Measurements on Cr2HgSe4 (Fd-3m) find an ordered moment of 3 μB (for Cr, 2 K, saturation magnetization per Cr ion) and a net moment of 0.857 μB/atom (give or take 0.1, at 2 K, by magnetometry, on a single crystal). We ran r2SCAN+rVV10 on spinel Cr2HgSe4 and found that its site magnetic moment (max.) is 2.93 Bohr magnetons, its magnetic polarization J is 0.45 T and its lowest energy among non-FM spin configurations, referenced to FM is 22 meV per magnetic atom.